{"formula": "LaRu₂SiAs", "sg": "I4mm", "xc": "PBEsol", "average volume per atom [A^3/atom]": 18}
{"formula": "Sc₂NiZn", "sg": "Cmmm", "xc": "PBEsol", "average volume per atom [A^3/atom]": 17}
{"formula": "Ga₂Se₂Te", "sg": "I4₁md", "xc": "PBEsol", "average volume per atom [A^3/atom]": 28, "measured": "volume = 28.26 Å³/atom (diffraction)"}
{"formula": "K2Pb2S3", "sg": "C2/m", "xc": "WC", "average volume per atom [A^3/atom]": 32}
{"formula": "BaSrPdAl", "sg": "R3m", "xc": "r2SCAN+SOC", "average volume per atom [A^3/atom]": 37}
{"formula": "TaIr", "sg": "Cmcm", "xc": "optB88-vdW", "average volume per atom [A^3/atom]": 17, "measured": "TaIr (Pmma): volume = 15.47 Å³/atom (diffraction)"}
{"formula": "ordered Hf₀.₅Zr₀.₅V₅", "sg": "C2/m", "xc": "PBEsol", "average volume per atom [A^3/atom]": 14}
{"formula": "ScSnTe", "sg": "P4/nmm", "case": "under biaxial strain of -1% in the (001) plane", "xc": "r2SCAN", "average volume per atom [A^3/atom]": 25}
{"formula": "PNO", "sg": "I2₁2₁2₁", "xc": "PET-MAD-S 1.6 (machine-learned potential)", "average volume per atom [A^3/atom]": 12}
{"formula": "Pt₃Au₆ZnHg₂", "sg": "Cmm2", "xc": "HSE06", "average volume per atom [A^3/atom]": 17}
{"formula": "MgCdZn₂S₄", "sg": "R3m", "case": "-3.6% uniaxial strain parallel to [112̄0]", "xc": "r2SCAN", "average volume per atom [A^3/atom]": 21}
{"formula": "ordered CdSe₀.₅S₀.₅", "sg": "Cmmm", "xc": "PBEsol", "average volume per atom [A^3/atom]": 28}
{"formula": "HfTi₃N₄Br₄", "sg": "Pm", "xc": "rVV10", "average volume per atom [A^3/atom]": 17}
{"formula": "ordered InP₀.₆As₀.₄", "sg": "R3m", "xc": "r2SCAN", "average volume per atom [A^3/atom]": 27}
{"formula": "BeZn₂HgTe₄", "sg": "P4̄2m", "xc": "LDA", "average volume per atom [A^3/atom]": 27}
{"formula": "Ba2Ag", "sg": "P-3m1", "xc": "HISS+SOC", "average volume per atom [A^3/atom]": 55}